Computed values

## OsOBr2 in Immm
r2SCAN+rVV10 results
calculated VBM–CBM gap: 0.49 eV

## RbGaSi7Te12 in P1
DFT-HSE06 results
calculated VBM–CBM gap: 2.48 eV

## Zr(TeO3)2 in P2_1/c
DFT-HSE06 results
calculated VBM–CBM gap: 4.86 eV

## MgTiO2 in C2/m
r2SCAN+U results
calculated VBM–CBM gap: 0.85 eV

## NaAl4W3Re4O27 in P2_1
DFT-r2SCAN results
calculated VBM–CBM gap: 0.00 eV

## LaTa2O5N in P2_1
DFT-r2SCAN results
calculated VBM–CBM gap: 2.85 eV

## LuB3O6 in R3c
DFT-HSE06 results
calculated VBM–CBM gap: 6.81 eV

## K4BaZn6P6 in P312
DFT-HSE06 results
calculated VBM–CBM gap: 1.63 eV

## MgZn3Se4 in P-43m
DFT-HSE06 results
calculated VBM–CBM gap: 2.64 eV

## epsilon-molybdenum trioxide
r2SCAN+D4 results
calculated VBM–CBM gap: 2.35 eV
experiment: MoO3 (Pnma): optical gap = 3.05 eV (approximate)

## Y5Bi2O6F9 in Aem2
DFT-HSE06 results
calculated VBM–CBM gap: 4.57 eV

## bismuth tantalate in C2/c
r2SCANh results
calculated VBM–CBM gap: 4.19 eV
experiment: BiTaO4 (phase not stated): band gap = 2.7 eV

## half-Heusler LuPtBi in F-43m
r2SCAN+rVV10 results
calculated VBM–CBM gap: 0.00 eV

## Na2Sr2(SO4)3 in I2_13
DFT-HSE06 results
calculated VBM–CBM gap: 7.13 eV

## Cd3Ga2As2Se2S in Cm
DFT-r2SCAN results
calculated VBM–CBM gap: 0.87 eV

## Zn2In3VO9 in Cm
DFT-HSE06 results
calculated VBM–CBM gap: 3.47 eV

## CsTeO3 in I4mm
DFT-r2SCAN results
calculated VBM–CBM gap: 0.78 eV

## In2AlN3 in Cc
r2SCANh results
calculated VBM–CBM gap: 1.72 eV

## ordered Cd0.375Zn0.625Br2 in P2/m
DFT-HSE06 results
calculated VBM–CBM gap: 4.24 eV

## Li2AuPO4 in Pmn21
DFT-HSE06 results
calculated VBM–CBM gap: 3.68 eV

## CsNbO2F2 in Pc
an optimally tuned hybrid with spin-orbit coupling results
calculated VBM–CBM gap: 5.05 eV

## PbCu3Ti2O7 in P6_3/mcm
DFT-r2SCAN results
calculated VBM–CBM gap: 0.00 eV

## (C2H6)(CH4)(HCl)2(PCl2F) in P1
DFT-HSE06 results
calculated VBM–CBM gap: 6.05 eV

## GaSiCN in P3m1
DFT-r2SCAN results
calculated VBM–CBM gap: 3.32 eV

## CsCaWReO8 in P3m1
DFT-r2SCAN results
calculated VBM–CBM gap: 3.50 eV

## ordered Ba1.875Sr0.125BiAlO6 in F-43m
r2SCANh results
calculated VBM–CBM gap: 1.27 eV

## copper disulfide in Pa-3
DFT-PBEsol results
calculated VBM–CBM gap: 0.00 eV
experiment: band gap = 0 eV (a metal, no gap)

## ScPSe4 in C2/m
G0W0 with spin-orbit coupling results
calculated VBM–CBM gap: 2.30 eV

## ErSCl in Pmmn
r2SCAN+rVV10 results
remark: 4f levels left out
calculated VBM–CBM gap: 3.23 eV

## calcium metaborate in C2/c
DFT-HSE06 results
calculated VBM–CBM gap: 7.15 eV

## ScV3O9 in C2/c
DD-r2SCANH results
calculated VBM–CBM gap: 5.27 eV

## Pd3SnO8 in P2/m
DFT-HSE06 results
calculated VBM–CBM gap: 2.19 eV